DFT results

RbErO$_{2}$ (R-3m); r2SCAN0 (remark: 4f levels left out); computed minimum vertical gap between the valence and conduction bands 6.41 eV
LiTaIrAl (F-43m); HSE06; volume per atom 14.3 Å³/atom
ZnBe$_{4}$(CN$_{2}$)$_{5}$ (C2); r2SCANh; optical permittivity ε$_{opt}$ 3.46; lowest optical phonon frequency at Γ 155 cm^-1; highest phonon frequency at Γ with the non-analytical term correction 2327 cm^-1
Co$_{4}$Sn$_{3}$Ge$_{3}$Te$_{6}$ (R-3), (01-12) face, non-spin-polarized; r2SCAN (remark: may be polar); γ$_{surf}$ 0.87 J/m^2
GdYCu2O4 (R-3m); r2SCAN; bulk modulus B 125 GPa
TlFeF4 (P21/m); r2SCAN+U; maximum local moment m$_{max}$ 4.04 μB; magnetization 0.00 T; energy of the lowest non-ferromagnetic order relative to the ferromagnetic state -97 meV per magnetic atom
Y$_{2}$Hf$_{3}$N$_{6}$ (C2/m); r2SCAN; E$_{f}$ -1.91 eV atom⁻¹
CsIn2Sb2 (Immm), (015) surface; r2SCAN+rVV10; vacuum work function 3.35 eV
tetragonal silver indium disulfide; r2SCAN+rVV10 with the gap of HSE06, with independent particles; imaginary refractive index k of the film at 193 nm 1.31; refractive index n of the film at 193 nm 2.52
BaMo$_{2}$O$_{7}$ (barium dimolybdate) (Pa-3); r2SCAN; net magnetic moment μ 0.00 Bohr magnetons per atom
Al$_{2}$SiSe (I-42d); HSE06; computed minimum vertical gap between the valence and conduction bands 1.95 eV
Pd$_{2}$Te$_{3}$ (R-3c); PBEsol; E$_{f}$ -0.32 eV atom⁻¹
KMn$_{4}$As$_{3}$ (P4/mmm); r2SCAN; computed E$_{gap}$ 0.66 eV
Li$_{3}$Ag$_{2}$F$_{4}$ (P3m1), (10-10) face; r2SCAN; γ$_{surf}$ 0.53 J/m^2
KP3 (P1); LAK; net magnetic moment μ 0.00 Bohr magnetons per atom
ScZr$_{3}$Sb$_{2}$Te$_{2}$ (P-3m1), non-spin-polarized; r2SCAN+rVV10; crystallographic density D$_{x}$ 6.78 g cm⁻³; cohesive energy of the solid 5.05 eV atom⁻¹; N(E$_{F}$) 0.848 per eV per atom
HfSnC$_{6}$ (P6$_{3}$mc); r2SCAN (remark: without LO-TO splitting); top zone-centre optical mode 1966 cm^-1
D03 Fe$_{3}$Ni; r2SCAN; G 92 GPa; E 238 GPa
CuMnCrO4 (P4122); r2SCAN+U; E$_{f}$ -1.81 eV atom⁻¹
HfTi$_{2}$ (P6/mmm); r2SCAN; net magnetic moment μ 0.00 Bohr magnetons per atom
Li$_{3}$Nb$_{3}$MoRu$_{4}$Ge$_{4}$ (R3m), pair: Mo Nb; a learned potential; ML-potential energy change for the most favourable interchange of two atoms (ML-relaxed cells, not DFT-relaxed) -0.22 eV; MLIP energy of the most stable alternative ordering relative to the crystal (smallest cells, or any cell if clearly below the crystal, relaxed with the MLIP but not DFT) -5 meV per atom
LiAl$_{6}$Si (R-3m); HSE06; computed E$_{gap}$ 0.00 eV
CaScC (R3m); r2SCAN; G 21 GPa; E 55 GPa
ErCoSb (F-43m); PBEsol (remark: 4f moments left out); maximum local moment m$_{max}$ 0.55 μB; magnetization 0.13 T; Fermi-level spin polarization magnitude 50 %; energy of the lowest non-ferromagnetic order relative to the ferromagnetic state 6 meV per magnetic atom
PbPt2GaAl3O11 (P63mc), (10-11) surface; r2SCAN (remark: may be polar); γ$_{surf}$ 1.74 J/m^2
HfTi$_{2}$O$_{6}$ (Pbcn), (111) face; r2SCAN; γ$_{surf}$ 1.24 J/m^2
BaTeF$_{6}$ (R-3); r2SCAN+rVV10; volume per atom 14.8 Å³/atom [experiment: BaTeF6 (Fdd2): volume 16.11 Å³/atom (diffraction)]
rhombohedral lead zirconium oxide (R3c); r2SCAN+rVV10; bulk modulus B 106 GPa [experiment: PbZrO3 (orthorhombic (I), Pbam): bulk modulus 154 GPa (K0' fixed at 4, Birch-Murnaghan fit, X-ray diffraction)]
Te8S (C2); r2SCAN; E$_{f}$ 0.02 eV atom⁻¹
NH$_{4}$AlGeO$_{4}$ (Cc); r2SCAN; computed E$_{gap}$ 4.59 eV
CsSr$_{2}$LaNi$_{8}$P$_{8}$ (P4mm); r2SCAN; net magnetic moment μ 0.00 Bohr magnetons per atom
GaAlSi2Se2 (P-3m1, trigonal), (0001) surface plane; r2SCAN+D4; γ$_{surf}$ 0.11 J/m^2